{"formula": "rhombohedral ZrHfC₂", "sg": "R3̄m, rhombohedral", "xc": "PBEsol", "mean density of states in a window of roughly ±0.2 eV centred on EF [states/eV per atom]": 0.150}
{"formula": "rhombohedral ZrHfSe₄", "sg": "R3̄m, rhombohedral", "case": "(112̄0) surface, 9.9 Å thin film", "xc": "r2SCAN", "mean density of states in a window of roughly ±0.2 eV centred on EF [states/eV per atom]": 0.104}
{"formula": "orthorhombic MoNb", "sg": "Cmmm, orthorhombic", "case": "(010) surface, 18.2 Å thin film", "xc": "PBEsol", "mean density of states in a window of roughly ±0.2 eV centred on EF [states/eV per atom]": 0.767}
{"formula": "tetragonal Cu₂Pt", "sg": "I4/mmm, tetragonal", "case": "(001) surface, 19.6 Å thin film", "xc": "PBEsol", "mean density of states in a window of roughly ±0.2 eV centred on EF [states/eV per atom]": 0.399}
{"formula": "α-TiO", "case": "(100) surface, 14.1 Å thin film", "xc": "rev-vdW-DF2", "mean density of states in a window of roughly ±0.2 eV centred on EF [states/eV per atom]": 0.485}
{"formula": "orthorhombic TiTaSi₂", "sg": "Cmmm, orthorhombic", "case": "(100) surface, 8.9 Å thin film", "xc": "revPBE", "remark": "doubtful", "mean density of states in a window of roughly ±0.2 eV centred on EF [states/eV per atom]": 0.757}
{"formula": "γ-MoC", "sg": "P6̄m2, hexagonal", "case": "(112̄0) surface, 5.8 Å thin film", "xc": "PBEsol", "mean density of states in a window of roughly ±0.2 eV centred on EF [states/eV per atom]": 0.579}
{"formula": "hexagonal Cd₃Th", "sg": "P6₃/mmc, hexagonal", "case": "(0001) surface, 9.8 Å thin film", "xc": "r2SCAN+SOC", "remark": "doubtful", "mean density of states in a window of roughly ±0.2 eV centred on EF [states/eV per atom]": 0.623}
{"formula": "monoclinic BaSb₂", "sg": "C2/m, monoclinic", "case": "(010) surface, 10.3 Å thin film", "xc": "PBE", "mean density of states in a window of roughly ±0.2 eV centred on EF [states/eV per atom]": 0.627}
{"formula": "orthorhombic GaAu", "sg": "Pnma, orthorhombic", "xc": "r2SCAN", "mean density of states in a window of roughly ±0.2 eV centred on EF [states/eV per atom]": 0.240}
{"formula": "trigonal PbAl₂GeI₂", "sg": "P3m1, trigonal", "case": "two-dimensional crystal, 2 ML", "xc": "LDA (VWN)", "mean density of states in a window of roughly ±0.2 eV centred on EF [states/eV per atom]": 0.345}
{"formula": "monoclinic AlCrB₃", "sg": "Cm, monoclinic", "case": "(010) surface, 7.3 Å thin film", "xc": "LDA", "remark": "doubtful", "mean density of states in a window of roughly ±0.2 eV centred on EF [states/eV per atom]": 0.430}
{"formula": "β-AlNi", "case": "(110) surface, 4.0 Å thin film", "xc": "LDA", "mean density of states in a window of roughly ±0.2 eV centred on EF [states/eV per atom]": 0.659}
{"formula": "VWN2", "sg": "Imm2", "case": "(100) surface, 5.7 Å film", "xc": "PBE", "mean density of states in a window of roughly ±0.2 eV centred on EF [states/eV per atom]": 0.705}
{"formula": "fcc Ir", "case": "(001) surface, 5.8 Å thin film", "xc": "PBE", "mean density of states in a window of roughly ±0.2 eV centred on EF [states/eV per atom]": 1.248}
{"formula": "cubic Co", "sg": "Fd3̄m, cubic", "xc": "PBEsol", "mean density of states in a window of roughly ±0.2 eV centred on EF [states/eV per atom]": 1.167, "spin polarization P close to the Fermi level [%]": -71.04, "maximum spin magnetic moment on a single atom [Bohr magnetons]": 1.822, "lab value": "Co (P63/mmc): ordered moment = 1.71 μB (powder, for Co)"}
{"formula": "trigonal PtCrTe₄", "sg": "P3̄m1, trigonal", "xc": "PBEsol", "mean density of states in a window of roughly ±0.2 eV centred on EF [states/eV per atom]": 0.303, "spin polarization P close to the Fermi level [%]": 18.71, "maximum spin magnetic moment on a single atom [Bohr magnetons]": 2.713}
{"formula": "rhombohedral ZrMgSb₂", "sg": "R3̄m, rhombohedral", "case": "(112̄0) surface, 8.1 Å thin film", "xc": "PBE", "remark": "doubtful", "mean density of states in a window of roughly ±0.2 eV centred on EF [states/eV per atom]": 0.249}
{"formula": "NiSi2", "sg": "Fm-3m", "case": "(111) surface, 12.4 Å film", "xc": "PBE", "mean density of states in a window of roughly ±0.2 eV centred on EF [states/eV per atom]": 0.304}
{"formula": "orthorhombic AlWTi", "sg": "Fmm2, orthorhombic", "case": "(001) surface, 20.9 Å thin film", "xc": "WC", "mean density of states in a window of roughly ±0.2 eV centred on EF [states/eV per atom]": 0.997}
{"formula": "orthorhombic NiYC₂", "sg": "Amm2, orthorhombic", "case": "(010) surface, 6.7 Å thin film", "xc": "r2SCAN", "mean density of states in a window of roughly ±0.2 eV centred on EF [states/eV per atom]": 0.503}
{"formula": "hexagonal Lu", "sg": "P6₃/mmc, hexagonal", "case": "(0001) surface, 13.7 Å thin film", "xc": "MS2", "mean density of states in a window of roughly ±0.2 eV centred on EF [states/eV per atom]": 2.231}
{"formula": "monoclinic ZnNa₆Ge₂", "sg": "C2/m, monoclinic", "case": "(010) surface, 5.2 Å thin film", "xc": "vdW-DF", "mean density of states in a window of roughly ±0.2 eV centred on EF [states/eV per atom]": 0.216}
{"formula": "Au", "case": "thin (111)-oriented layer, about 7 Å thick, with silver in place of the outermost gold", "xc": "LDA", "mean density of states in a window of roughly ±0.2 eV centred on EF [states/eV per atom]": 0.315}